{"compound": "cubic strontium manganese trioxide", "method": "DFT-r2SCAN", "B0 [GPa]": 191, "experimental value": "SrMnO3 (4-layer polytype, P63/mmc): bulk modulus 136 GPa (powder, compression in nitrogen medium to 40 GPa)"}